formula & symmetry & system & method & remark & result & experiment \\
\hline
CoAl2Si (cobalt aluminum silicide) & No. 14 & - & DFT (r2SCAN) & - & net moment 0.00 μB/atom & - \\
Ga7Ge2 (gallium germanide) & No. 12 & - & DFT (r2SCAN) & - & density 5.80 g/cm³; cohesive energy 3.03 eV/atom; states at Fermi level 0.167 per eV per atom & - \\
Ce3EuErN5 & P21/m & - & DFT (r2SCAN) & - & density 8.47 g/cm³; energy above competing phases 15 meV/atom; states at Fermi level 0.76 per eV per atom & - \\
MoSbS4 & No. 2 & - & r2SCAN+rVV10 & - & density 4.52 g/cm³; energy above competing phases 48 meV/atom; cohesive energy 4.10 eV/atom & - \\
Ag2Zn3SiAs4 & I41/a & - & r2SCAN+rVV10 & - & theoretical band gap 0.31 eV & - \\
Cu3O4 (copper oxide) & No. 58 & - & DFT (r2SCAN) & - & density 5.35 g/cm³; cohesive energy 3.91 eV/atom; states at Fermi level 0.202 per eV per atom & - \\
LaAgMgSe3 & P63/mmc & - & r2SCAN+rVV10 & - & energy of formation -1.26 eV/atom & - \\
NbO2 & Pnma & - & DFT (r2SCAN) & - & largest atomic moment 0.46 μB; magnetisation 0.31 T; size of the spin polarisation at Fermi level 100 %; lead of parallel spins over the best other order 12.8 meV per magnetic atom & - \\
SrC2 & Pa-3 & - & hybrid DFT (HSE06) & - & theoretical band gap 4.51 eV & - \\
BiPb8Pd9CoZr9 & No. 44 & - & DFT (PBEsol) & - & volume 21.2 Å³/atom & - \\
ZnMn3Te4 (zinc manganese telluride) & No. 121 & - & hybrid DFT (HSE06) & - & theoretical least direct gap 2.79 eV; theoretical band gap with spin-orbit coupling 2.55 eV & - \\
intermetallic MoCu6 & No. 2 & NSP calculation & DFT (r2SCAN) & - & energy of formation 0.06 eV/atom & - \\
Mg3Rh2Sb4 (magnesium rhodium antimonide) & No. 156 & - & r2SCAN+rVV10 & - & energy of formation -0.46 eV/atom & - \\
Y2HfO5 (yttrium hafnium oxide) & No. 62 & - & DFT (r2SCAN) & - & net moment 0.00 μB/atom & - \\
Cu2HgBeO5 & P2 & - & r2SCAN+rVV10 & - & energy of formation -1.05 eV/atom & - \\
Ti2VO5 (titanium vanadium oxide) & No. 9 & - & hybrid DFT (HSE06) & - & energy of formation -3.02 eV/atom & - \\
Ti5Fe2GaC5 & P4/mmm & - & DFT (PBEsol) & - & net moment 0.00 μB/atom & - \\
YPd3Se4 (yttrium palladium selenide) & No. 223 & - & r2SCAN+rVV10 & - & density 7.13 g/cm³; cohesive energy 4.45 eV/atom; states at Fermi level 0.386 per eV per atom & - \\
BaSbTe3 & No. 14 & (010) facet & DFT (r2SCAN) & - & ionization energy 5.11 eV & - \\
intermetallic Nb8Mn12Be3Zn & No. 10 & (10-1) facet, NSP calculation & DFT (PBEsol) & - & surface energy 3.16 J/m2 & - \\
VPO5 & No. 59 & NSP calculation & DFT (r2SCAN) & - & energy of formation -2.26 eV/atom & VPO5 (phase not stated): formation enthalpy -1658.5 kJ/mol (298 K) \\
GaRhO5Se & No. 19 & NSP calculation & r2SCAN+U+rVV10 & - & density 6.28 g/cm³ & - \\
Mn3SiO8 & No. 15 & - & r2SCAN+U & - & bulk modulus 251 GPa & - \\
NdYSc2O6 & P42mc & - & DFT (r2SCAN) & 4f moments left out & net moment 0.00 μB/atom & - \\
Cs5InTe4 (cesium indium telluride) & No. 111 & - & r2SCAN+rVV10 & - & energy of formation -0.98 eV/atom & - \\
MnCo2As2 & I4/mmm & - & r2SCAN+rVV10 & - & net moment 0.00 μB/atom & - \\
Ga2In2FeO6N & No. 186 & - & r2SCAN+U & - & bulk modulus 192 GPa & - \\
MgTe & Fm-3m & - & r2SCAN+rVV10 & - & theoretical band gap 0.98 eV & MgTe (F-43m): band gap 3.6 eV \\
Nb5V2N8 (niobium vanadium nitride) & No. 63 & - & DFT (r2SCAN) & the magnetic order is undecided & largest atomic moment 1.26 μB; magnetisation 0.23 T; size of the spin polarisation at Fermi level 89 %; lead of parallel spins over the best other order 2 meV per magnetic atom & - \\
BiSi2Se6 & No. 2 & - & r2SCAN+rVV10 & - & energy of formation -0.41 eV/atom & - \\
FeNi3Si2 & Pmc21 & double counting: fixed, bands: r2scan, kelvin: 600 & r2SCAN+DMFT at 600 K with a fixed double counting & - & magnetic ions' share of the states at the poorer edge of the gap by DMFT, taken as 0 if there is no gap or a wide band sets it 0.00 % & - \\
CuSrSF & No. 129 & - & AFQMC on the volume (with the RPA's size correction) & - & volume by AFQMC 16.76 Å³ per atom; correction by AFQMC to the volume -0.1 %; bulk modulus by AFQMC 71 GPa & volume 16.94 Å³/atom (diffraction) \\